SmB3O6 (C2/c): calculated and measured properties

Volume
- calculated, PBE0: 9.93 Å³/atom
- calculated, DFT-HSE06: 9.95 Å³/atom
- calculated, PET-OMat-S (machine-learned potential): 10.19 Å³/atom
- calculated, DFT-r2SCAN: 9.89 Å³/atom
- calculated, DFT-PBEsol: 10.18 Å³/atom
- lab: 10.00 Å³/atom (diffraction)